Computed values

Compound & Space group & System & measured & Method & Remark & Result \\
\hline
Rb$_2$K$_3$Cl$_5$ & C2/m & (001) biaxial strain, ε$_∥$ = +2%, ε$_⊥$ = 0 & - & PBE0@PBE & - & calculated band gap 7.0 eV \\
Mn2AlSb & P21 & - & - & PBEsol & - & density of states within about 0.2 eV of the Fermi level 0.518 states/eV per atom; spin polarisation near the Fermi level -44.79 %; largest spin moment on one atom 2.339 μB \\
CdHgS$_2$ & P3m1 & +2% axial strain in the [0001] direction & - & PBE & - & lowest optical phonon at the zone centre (negative if imaginary) 33.79 cm⁻¹ \\
L12 YAl3 & Pm-3m & - & - & PBEsol & - & elastic constant C44 67.42 GPa; Poisson's ratio (Hill average) 0.182; longitudinal speed of sound in a polycrystal 6.707 km/s; transverse speed of sound in a polycrystal 4.181 km/s; elastic Debye temperature 515.5 K \\
Ca$_2$ZrTiO$_6$ & Pmm2 & - & - & SevenNet-l3i5 (machine-learned potential) & doubtful: it relaxed to a cell whose proportions differ from the given one's by over 8%; without LO-TO splitting & highest zone-center phonon frequency 736 cm⁻¹ \\
chalcopyrite AgGaSe$_2$ & - & - & volume = 24.26 Å³/atom (diffraction) & PBEsol+D3(BJ) & - & volume 24 Å³ per atom \\
La2Ni2In & P4/mbm & +1.5% shear strain between [110] and [001] & - & MACE-MPA-0 (machine-learned potential) & - & energy relative to the unstrained cell 0.554 meV/atom; shear stress 0.519 GPa \\
NbRu2Al & P4/mmm & +6.75% shear strain between [110] and [001] & - & revPBE & - & density of states within about 0.2 eV of the Fermi level 0.338 states/eV per atom; mean Fermi velocity 3.877 10⁵ m/s; energy relative to the unstrained cell 21.02 meV/atom; shear stress 6.701 GPa \\